O6 Os2 Sr1 (P-31m, #162) by LDA → isotropic shear modulus μ (Hill approximation) 36.37 GPa, Young's modulus E in the Hill approximation 98.08 GPa, C11 226.6 GPa, C12 161.6 GPa, C13 73.14 GPa, C33 88.50 GPa
In2Al3P5 (I-4m2) by PET-MAD-S 1.6 (machine-learned potential) → isotropic shear modulus μ (Hill approximation) 40.03 GPa, Young's modulus E in the Hill approximation 101.7 GPa, C11 134.7 GPa, C12 29.63 GPa, C13 56.01 GPa, C33 109.5 GPa
CaB2S4 (Cccm) by PBEsol → isotropic shear modulus μ (Hill approximation) 33.55 GPa, Young's modulus E in the Hill approximation 83.11 GPa, Voigt-Reuss-Hill Poisson ratio ν_VRH 0.239, polycrystalline P-wave velocity 6.139 km s⁻¹, transverse sound velocity v_t of the polycrystalline aggregate 3.597 km s⁻¹
Ca1 O1 Se1 Zn1 (P63mc, #186) by SevenNet-0+D3(BJ) (machine-learned potential) → isotropic shear modulus μ (Hill approximation) 31.59 GPa, Young's modulus E in the Hill approximation 82.57 GPa, C11 117.3 GPa, C12 54.08 GPa, C13 48.40 GPa, C33 106.1 GPa
Ni3V2O8 (P-1) by PBEsol → isotropic shear modulus μ (Hill approximation) 32.95 GPa, Young's modulus E in the Hill approximation 84.01 GPa, max. atomic spin moment m_s 1.447 μ_B, Voigt-Reuss-Hill Poisson ratio ν_VRH 0.275, polycrystalline P-wave velocity 4.777 km s⁻¹, transverse sound velocity v_t of the polycrystalline aggregate 2.663 km s⁻¹; vs measured: Ni3V2O8 (Cmce): ordered moment = 2.4 μB (single crystal, for Ni, 0.1 K, single-crystal neutron diffraction)
K1 P2 Rb1 Zn2 (P-3m1, #164) by PET-OMAD-S (machine-learned potential) → isotropic shear modulus μ (Hill approximation) 28.36 GPa, Young's modulus E in the Hill approximation 68.51 GPa, C11 117.1 GPa, C12 32.41 GPa, C13 9.83 GPa, C33 50.79 GPa
barium aluminum niobate (Fm-3m, #225) by PBEsol → isotropic shear modulus μ (Hill approximation) 103.3 GPa, Young's modulus E in the Hill approximation 258.6 GPa, C11 272.2 GPa, C12 124.1 GPa, C44 129.1 GPa, max. Γ phonon freq. (computed cell) 754.7 cm^-1
Au2 Ba1 Ga1 Ge1 (I-4m2, #119) by PET-MAD-S 1.6 (machine-learned potential) → isotropic shear modulus μ (Hill approximation) 24.85 GPa, Young's modulus E in the Hill approximation 66.16 GPa, C11 113.8 GPa, C12 34.95 GPa, C13 52.11 GPa, C33 83.32 GPa
Cu2 Mo1 (C2/c, #15) by EAM (force field) → isotropic shear modulus μ (Hill approximation) 46.88 GPa, Young's modulus E in the Hill approximation 124.1 GPa, Voigt-Reuss-Hill Poisson ratio ν_VRH 0.323, polycrystalline P-wave velocity 4.483 km s⁻¹, transverse sound velocity v_t of the polycrystalline aggregate 2.292 km s⁻¹, θ_D from elastic constants 318.4 K
Ba1 Ca1 La4 Mg6 (I4/mmm, #139) by PET-OMat-S (machine-learned potential) → isotropic shear modulus μ (Hill approximation) 15.58 GPa, Young's modulus E in the Hill approximation 39.32 GPa, max. Γ phonon freq. (computed cell) 193.6 cm^-1, ΔH_mix relative to BaMg3La2 (P4/mmm) and CaMg3La2 (P4/mmm) 4.170 meV/atom, Voigt-Reuss-Hill Poisson ratio ν_VRH 0.262, polycrystalline P-wave velocity 3.610 km s⁻¹
Mo1 Ni1 Ti2 (P4/mmm, #123) by PET-OMat-S (machine-learned potential) → isotropic shear modulus μ (Hill approximation) 39.88 GPa, Young's modulus E in the Hill approximation 110.3 GPa, C11 235.8 GPa, C12 155.2 GPa, C13 92.16 GPa, C33 265.2 GPa
Rb4HIBr2 (P2/m) by optB88-vdW → isotropic shear modulus μ (Hill approximation) 6.71 GPa, Young's modulus E in the Hill approximation 17.26 GPa, Voigt-Reuss-Hill Poisson ratio ν_VRH 0.286, polycrystalline P-wave velocity 2.643 km s⁻¹, transverse sound velocity v_t of the polycrystalline aggregate 1.447 km s⁻¹
Ca1 K2 O4 Sn1 (P2/m, #10) by PBEsol → isotropic shear modulus μ (Hill approximation) 49.45 GPa, Young's modulus E in the Hill approximation 124.0 GPa, Voigt-Reuss-Hill Poisson ratio ν_VRH 0.254, polycrystalline P-wave velocity 5.955 km s⁻¹, transverse sound velocity v_t of the polycrystalline aggregate 3.419 km s⁻¹, θ_D from elastic constants 460.8 K
Ag1 Au5 Ga1 (P4/mmm, #123) by PET-OMAD-S (machine-learned potential) → isotropic shear modulus μ (Hill approximation) 21.33 GPa, Young's modulus E in the Hill approximation 60.75 GPa, C11 155.6 GPa, C12 123.0 GPa, C13 125.7 GPa, C33 140.9 GPa
Al1 Ga1 Mn6 N2 (Fm-3m, #225) by HSE06 (remark: doubtful) → isotropic shear modulus μ (Hill approximation) 62.13 GPa, Young's modulus E in the Hill approximation 71.62 GPa, C11 88.25 GPa, C12 -24.74 GPa, C44 66.20 GPa, Voigt-Reuss-Hill Poisson ratio ν_VRH -0.424
Ca1 K1 Sb1 (P63/mmc, #194) by PET-OMAD-S (machine-learned potential) → isotropic shear modulus μ (Hill approximation) 20.73 GPa, Young's modulus E in the Hill approximation 50.26 GPa, C11 60.83 GPa, C12 19.45 GPa, C13 16.46 GPa, C33 41.06 GPa
La1 Si2 Y1 (Pmc21, #26) by MACE-MPA-0 (machine-learned potential) → isotropic shear modulus μ (Hill approximation) 46.53 GPa, Young's modulus E in the Hill approximation 114.4 GPa, Voigt-Reuss-Hill Poisson ratio ν_VRH 0.230, polycrystalline P-wave velocity 5.157 km s⁻¹, transverse sound velocity v_t of the polycrystalline aggregate 3.055 km s⁻¹, θ_D from elastic constants 351.0 K
Cu4Ag4Ge (I4/mmm) by SevenNet-0 (machine-learned potential) → isotropic shear modulus μ (Hill approximation) 19.44 GPa, Young's modulus E in the Hill approximation 54.93 GPa, C11 139.2 GPa, C12 85.01 GPa, C13 94.00 GPa, C33 124.5 GPa
magnesium germanium phosphide (I-42d, #122) by r²SCAN → isotropic shear modulus μ (Hill approximation) 35.73 GPa, Young's modulus E in the Hill approximation 92.04 GPa, C11 113.8 GPa, C12 51.47 GPa, C13 59.01 GPa, C33 88.02 GPa
ordered Sn0.5Si0.5O2 (P63, #173) by rigid-ion Morse (force field) (remark: doubtful) → isotropic shear modulus μ (Hill approximation) 23.58 GPa, Young's modulus E in the Hill approximation 65.47 GPa, max. Γ phonon freq. (computed cell) 1031 cm^-1, Voigt-Reuss-Hill Poisson ratio ν_VRH 0.388, polycrystalline P-wave velocity 7.058 km s⁻¹, transverse sound velocity v_t of the polycrystalline aggregate 3.018 km s⁻¹
TiNiGe (P4/nmm) by PET-OMat-S (machine-learned potential) → isotropic shear modulus μ (Hill approximation) 68.02 GPa, Young's modulus E in the Hill approximation 176.6 GPa, C11 197.5 GPa, C12 102.8 GPa, C13 117.2 GPa, C33 258.6 GPa
TaW3 (Cmcm) by MACE-MPA-0 (machine-learned potential) → isotropic shear modulus μ (Hill approximation) 129.2 GPa, Young's modulus E in the Hill approximation 344.1 GPa, Voigt-Reuss-Hill Poisson ratio ν_VRH 0.331, polycrystalline P-wave velocity 5.277 km s⁻¹, transverse sound velocity v_t of the polycrystalline aggregate 2.650 km s⁻¹, θ_D from elastic constants 347.4 K
Ba6SnPb2Ge3 (C2) by PET-OMat-S (machine-learned potential) → isotropic shear modulus μ (Hill approximation) 14.48 GPa, Young's modulus E in the Hill approximation 36.74 GPa, max. Γ phonon freq. (computed cell) 146.6 cm^-1, ΔH_mix relative to Ba2SnGe (Amm2) and Ba2PbGe (Amm2) 0.226 meV/atom, Voigt-Reuss-Hill Poisson ratio ν_VRH 0.268, polycrystalline P-wave velocity 2.836 km s⁻¹
Pt3 Si3 Ti2 Zr1 (P3m1, #156) by PET-OMat-S (machine-learned potential) → isotropic shear modulus μ (Hill approximation) 68.76 GPa, Young's modulus E in the Hill approximation 180.1 GPa, C11 257.5 GPa, C12 110.3 GPa, C13 104.5 GPa, C33 263.5 GPa
Hf2 Mo3 Nb1 (R-3m, #166) by PET-OMAD-S (machine-learned potential) → isotropic shear modulus μ (Hill approximation) 45.53 GPa, Young's modulus E in the Hill approximation 125.4 GPa, C11 236.9 GPa, C12 139.4 GPa, C13 135.7 GPa, C33 233.6 GPa
magnesium orthogermanate (I-42m, #121) by MACE-MPA-0 (machine-learned potential) → isotropic shear modulus μ (Hill approximation) 29.24 GPa, Young's modulus E in the Hill approximation 77.93 GPa, C11 104.9 GPa, C12 65.20 GPa, C13 67.57 GPa, C33 89.95 GPa; vs measured: Mg2GeO4 (spinel, Fd-3m): shear modulus = 110 GPa (single crystal, 298 K)
Ba3 O9 Sn1 Ti2 (P-3m1, #164) by PBEsol → isotropic shear modulus μ (Hill approximation) 107.7 GPa, Young's modulus E in the Hill approximation 266.8 GPa, C11 317.0 GPa, C12 99.67 GPa, C13 94.61 GPa
Hg4 S3 Se3 Zn2 (P3m1, #156) by PBEsol → isotropic shear modulus μ (Hill approximation) 17.59 GPa, Young's modulus E in the Hill approximation 47.93 GPa, C11 77.45 GPa, C12 46.42 GPa, C13 42.99 GPa, C33 107.7 GPa
As1 Ge2 Ti3 Zr3 (P-62m, #189) by MACE-MPA-0 (machine-learned potential) → isotropic shear modulus μ (Hill approximation) 84.91 GPa, Young's modulus E in the Hill approximation 213.6 GPa, C11 253.3 GPa, C12 95.17 GPa, C13 104.7 GPa, C33 211.0 GPa
Mg5NbO6 (C2/m) by MACE-MPA-0 (machine-learned potential) → isotropic shear modulus μ (Hill approximation) 89.08 GPa, Young's modulus E in the Hill approximation 229.0 GPa, Voigt-Reuss-Hill Poisson ratio ν_VRH 0.285, polycrystalline P-wave velocity 8.380 km s⁻¹, transverse sound velocity v_t of the polycrystalline aggregate 4.594 km s⁻¹, θ_D from elastic constants 703.6 K
F8 Hg3 Sr1 (Pm-3m, #221) by LDA → isotropic shear modulus μ (Hill approximation) 26.32 GPa, Young's modulus E in the Hill approximation 73.52 GPa, max. Γ phonon freq. (computed cell) 395.2 cm^-1, Voigt-Reuss-Hill Poisson ratio ν_VRH 0.397, polycrystalline P-wave velocity 4.281 km s⁻¹, transverse sound velocity v_t of the polycrystalline aggregate 1.772 km s⁻¹
Ag1 Cu4 Li5 (Cmmm, #65) by PET-MAD-S 1.6 (machine-learned potential) → isotropic shear modulus μ (Hill approximation) 24.50 GPa, Young's modulus E in the Hill approximation 61.56 GPa, max. Γ phonon freq. (computed cell) 449.5 cm^-1, Voigt-Reuss-Hill Poisson ratio ν_VRH 0.256, polycrystalline P-wave velocity 3.938 km s⁻¹, transverse sound velocity v_t of the polycrystalline aggregate 2.254 km s⁻¹